First-principles data

RbBr (Pm-3m), +1% biaxial strain in the (001) plane / DFT-LDA / static dielectric constant ε0: 7.1; vs experiment: unstrained RbBr (Fm-3m): static permittivity 5 (at 2 MHz)
TaNbBi2 (Imm2) / DFT (PBE) (remark: without LO-TO splitting) / highest phonon wavenumber at q = 0 (without LO–TO splitting): 197 cm^-1
ordered Ti0.5Zr0.5Mo2N3 (P3m1) / DFT (PBE) / DOS within ~0.4 eV of EF: 0.414 states/eV per atom
ordered Hf0.25Zr0.75Se2 (P-4m2) / DFT (PBE) (remark: without LO-TO splitting) / highest phonon wavenumber at q = 0 (without LO–TO splitting): 226 cm^-1
wurtzite ZnS (P63mc), -0.75% biaxial strain in the (10-10) plane / DFT (PBEsol) (remark: without LO-TO splitting) / highest phonon wavenumber at q = 0 (without LO–TO splitting): 342 cm^-1; vs experiment: unstrained ZnS (F-43m): highest zone-centre phonon 276.9 cm⁻¹ (inelastic neutron scattering at room temperature)
Ga6AlSb3As4 (R3m) / DFT (PBEsol) / density: 5.233 g/cc / nearest-neighbor distance averaged over all atoms: 2.507 Å / cell length a: 4.147 Å / lattice constant c: 70.98 Å / ⟨dNN⟩ (Sb site, 4-fold coordination): 2.598 Å
Cu (Fm-3m), at 9 GPa / GFN1-xTB (tight binding) / V/N: 12.7 Å^3/atom; vs experiment: Cu (Fm-3m) at ambient pressure: volume 11.81 Å³/atom (diffraction)
AlB3N2P2 (P3m1), at 0.5 GPa / GFN1-xTB (tight binding) / DOS within ~0.2 eV of EF: 0.110 states/eV per atom
Cu2Al2SbPCl2 (C2) / DFT (PBE) / V/N: 26.0 Å^3/atom
NiCuAl2 (P2/m), -0.5% biaxial strain in the (001) plane / DFT (PBEsol) / maximum distance from Cu to its first-shell neighbors: 2.709 Å / lattice strain perpendicular to the (001) planes: 0.314 %
diamond cubic Si (Fd-3m), at 3 GPa / HSE06 hybrid DFT / calculated Eg (direct): 3.389 eV; vs experiment: Si (diamond, Fd-3m) at ambient pressure: smallest direct gap 3.4 eV (approximate)
SnSiGe2 (P3m1), +3% biaxial strain in the (0001) plane / rVV10 / density of states at the Fermi level: 0.105 states/eV per atom / E_strained − E_unstrained: 17.49 meV/atom / average in-plane stress (tensile positive): 3.313 GPa
WVSe4 (P-6m2) / PBE+D3(BJ) / V/N: 19.6 Å^3/atom
ordered KSn0.5Ge0.5Cl3 (Pm), +0.75% biaxial strain in the (100) plane / r2SCAN meta-GGA / maximum distance from Cl to its first-shell neighbors: 2.562 Å
ordered CdS0.125Se0.125Te0.75 (Pmm2), -1% biaxial strain in the (100) plane / DFT (PBE) / maximum distance from Se to its first-shell neighbors: 2.709 Å / lattice strain perpendicular to the (100) planes: 0.896 %
Ni3Sn4 (C2/m), -2% biaxial strain in the (100) plane / DFT (PBEsol) / maximum distance from Ni to its first-shell neighbors: 2.778 Å / lattice strain perpendicular to the (100) planes: 2.124 %
RbAgI2 (P-3m1) / DFT (PBE) / V/N: 38.8 Å^3/atom
Zn5STe4 (R3m), +2.4% biaxial strain in the (0001) plane / DFT (PBEsol) / cell length a: 4.302 Å / lattice constant c: 50.59 Å / density: 5.341 g/cc / nearest-neighbor distance averaged over all atoms: 2.554 Å / shortest bond length from Te to its first coordination sphere: 2.620 Å / maximum distance from Te to its first-shell neighbors: 2.638 Å
K5NBr2 (P4/mmm) / DFT (PBE) / V/N: 34.7 Å^3/atom
MgY2C2 (P-6m2) / DFT (PBE) (remark: doubtful) / DOS within ~0.2 eV of EF: 0.123 states/eV per atom
SiO2 (Cc), -2.4% uniaxial strain along [010] / non-SCC DFTB (tight binding) / V/N: 13.9 Å^3/atom; vs experiment: unstrained SiO2 (Cc): volume 14.74 Å³/atom (diffraction)
MgZrO3 (Cmcm) / MACE-MPA-0 (machine-learned potential) / V/N: 12.4 Å^3/atom
Pb2CGe (P3m1) / DFT (PBE) / V/N: 26.0 Å^3/atom
Fe3Co2Ni7 (Amm2), +1% uniaxial strain along [001] / DFT (PBEsol) / DOS within ~0.4 eV of EF: 0.826 states/eV per atom / near-EF spin polarization: -50.56 % / largest single-site spin moment (m_max): 2.754 μB / E_strained − E_unstrained: 0.821 meV/atom / uniaxial stress (tension positive): 2.738 GPa
ordered AlP0.5Sb0.5 (R3m), -0.5% biaxial strain in the (0001) plane / DFT (PBE) / softest optical mode frequency at q = 0 (negative if unstable): 74.35 cm^-1
wurtzite AlN (P63mc), -0.8% biaxial strain in the (10-10) plane / PBE+D3(BJ) (remark: without LO-TO splitting) / highest phonon wavenumber at q = 0 (without LO–TO splitting): 735 cm^-1; vs experiment: AlN (F-43m): highest zone-centre phonon 646 cm⁻¹ (film, infrared spectroscopic ellipsometry)
ScGa2AlO6 (R3), R3 order with 54% unlike pairs / SevenNet-l3i5 (machine-learned potential) / ΔHf: -2.51 eV/atom
PbI2, isolated sheet, -1% biaxial strain in its plane / TPSS / E_strained − E_unstrained: 0.689 meV/atom / mean normal membrane stress (tension positive): -0.173 N/m
LuNiGe3 (Cmmm) / DFT (PBE) / V/N: 17.8 Å^3/atom
GeP, isolated sheet / rev-vdW-DF2 / calculated Eg (direct): 1.792 eV
ordered ZnS0.25Se0.25Te0.5 (Pm) / PET-OMat-S+D3(BJ) (machine-learned potential) / Hill shear modulus: 22.47 GPa / Young's modulus (Voigt–Reuss–Hill average): 59.14 GPa / Poisson's ratio (Voigt–Reuss–Hill average): 0.316 / longitudinal acoustic velocity (polycrystalline average): 3.970 km s⁻¹ / transverse sound velocity vt of the polycrystalline aggregate: 2.059 km s⁻¹ / θD^el: 235.9 K
CdMnSSe (Cm) / r2SCAN meta-GGA (remark: doubtful) / hole eff. mass (directional harmonic avg.): 1.125 m0